DFT results

Sn2PSe2 (space group No. 166), uniaxial [11-20] strain of +0.8% by r²SCAN+D3(BJ) -> V/N 24 A^3/atom
Sr4Hf3O10 (space group I4/mmm) by rSCAN -> hole effective mass (harmonic mean over directions) 1.368 m_0
CdNi6Ta (space group No. 123) by BEEF-vdW -> DOS within ~0.2 eV of EF 0.887 states/eV per atom
HfMoPtS6 (space group Cm) by r²SCAN+rVV10 -> theoretical density 6.155 g/cc, average distance from each atom to its closest neighbor 2.399 Å, unit cell dimension a 13.03 Å, lattice constant b 3.462 Å, unit cell dimension c 8.227 Å, conventional unit cell angle β 105.8 degrees
WMo2S6 (space group P-6m2) by r²SCAN+D3(BJ) -> theoretical minimum vertical band gap 1.601 eV
BaAs2Nb2O9 (space group I4/mmm) by rev-vdW-DF2 -> photon energy at which the absorption coefficient reaches 10 μm⁻¹ 2.851 eV, reflectance (589 nm) 25.15 %, index of refraction n for 589 nm light 3.012, imaginary part of the refractive index at 589 nm 0.035, index of refraction n for 193 nm light 1.858, imaginary part of the refractive index at 193 nm 1.429
CoZrNi2Si4 (space group Pmm2) by r2SCAN meta-GGA -> theoretical energy gap 0.0 eV
C10H10Cl4N2Pt (space group No. 12) by rVV10 -> V/N 12 A^3/atom [experimental value: volume = 11.74 Å³/atom (173 K, diffraction)]
AlNaSiO4 (space group No. 82), using the AgAlSiO4 cell parameters by DFT (PBEsol) -> VRH shear modulus G 33.81 GPa, Young's modulus (Voigt–Reuss–Hill average) 85.30 GPa, elastic modulus C11 104.3 GPa, elastic modulus C12 26.74 GPa, elastic modulus C13 45.30 GPa [experimental value: unstrained AlNaSiO4 (nepheline, P63): shear modulus = 31.2 GPa (natural mineral, Vishnevya Mts), Young's modulus = 70.1 GPa (natural mineral, Southeast Tuva)]
InRu5Hf4 (space group No. 123) by vdW-DF3-opt2 -> DOS within ~0.2 eV of EF 0.238 states/eV per atom
InGeP (space group No. 156) by HSE06 hybrid DFT -> photon energy at which the absorption coefficient reaches 10 μm⁻¹ 2.263 eV, reflectance (589 nm) 35.24 %, index of refraction n for 589 nm light 3.892, imaginary part of the refractive index at 589 nm 0.328, index of refraction n for 193 nm light 1.506, imaginary part of the refractive index at 193 nm 2.795
CsBrF6 (space group No. 166) by DFT (PBEsol) -> VRH shear modulus G 4.88 GPa, Young's modulus (Voigt–Reuss–Hill average) 12.81 GPa, elastic modulus C11 18.95 GPa, elastic modulus C12 7.56 GPa, elastic modulus C13 7.39 GPa